Simulation summary

According to r2SCAN meta-GGA, Cu2GaBSe4 (space group I-4, tetragonal) has a magnetic moment of 0.00 μB per atom.

According to G0W0 from r2SCAN, with spin-orbit coupling where it matters, averaged at 300 K, over all directions, K2NbSbO6 (space group Fm-3m, cubic) has an average electron effective mass (G0W0) of 0.39 m0.

At the r2SCAN+rVV10 level, beryllium selenide (BeSe) (space group P6_3mc, hexagonal) shows a highest principal lattice thermal conductivity (LTC) at 300 K from an r2SCAN phonon BTE calculation of 84.12 W/(m·K).

At the r2SCAN+U level, potassium ferrate(VI) (K2FeO4) (space group Pnma, orthorhombic) (remark: the magnetic order is undecided) shows a magnetic moment of 0.00 μB per atom.

According to r2SCAN meta-GGA, indium(III) nitride (InN) (space group Pa-3, cubic) has an atomic volume of 14.5 Å³/atom. When InN (P63mc) is measured, the volume is 15.39 Å³/atom (diffraction).

According to r2SCANh, of the electrons alone, at long wavelengths, ZnTiMoO6 (space group Pbcn, orthorhombic) has a Δn of 0.205 and an index of refraction of 2.327.

According to r2SCAN meta-GGA, the Ca4LaBiTa2O12 (1-11) surface (space group P1, triclinic) has a specific surface energy of 1.22 J m-2.

According to HSE06+D3, SiNF7 (space group R3m, rhombohedral) has a magnetic moment of 0.00 μB per atom.